Formula & Symmetry & System & Method & Volume per atom [A^3/atom] & expt. \\
\hline
wurtzite LiF & P63mc, #186 & - & PBE & 11 & LiF (Fm-3m): volume = 8.17 Å³/atom (diffraction) \\
ordered In0.5Al0.5Sb & P3m1, #156 & (0001)-plane biaxial strain: -0.5% & PET-OMAD-S+D3(BJ) (machine-learned potential) & 30 & - \\
KSnI2Br & P4/mmm & - & AM05 & 44 & - \\
rock-salt PbSe & Fm-3m, #225 & - & PBEsol & 28 & volume = 28.71 Å³/atom (diffraction) \\
trigonal Se & P3221, #154 & (0001)-plane biaxial strain: +1.6% & LDA & 24 & unstrained Se (P3221): volume = 27.10 Å³/atom (diffraction) \\
Ba2HgB2O6 & R-3m & at 7.5 GPa & MACE-MPA-0 (machine-learned potential) & 14 & - \\
MgZn3S2Se2 & P3m1, #156 & - & PBE+D3(BJ) & 22 & - \\
ZnSiSb2 & P4/mmm, #123 & - & PBE & 22 & - \\
Cs2SiF6 & Fm-3m, #225 & - & r²SCAN+D3(BJ) & 19 & volume = 19.52 Å³/atom (diffraction) \\
hcp Cd & - & - & PBEsol & 21 & volume = 21.59 Å³/atom (diffraction) \\
TiSiO4 & R-3m, #166 & at 8 GPa & PET-OMAD-S (machine-learned potential) & 19 & - \\
ordered Si0.5Ge0.5 & P3m1, #156 & - & r2SCAN & 21 & - \\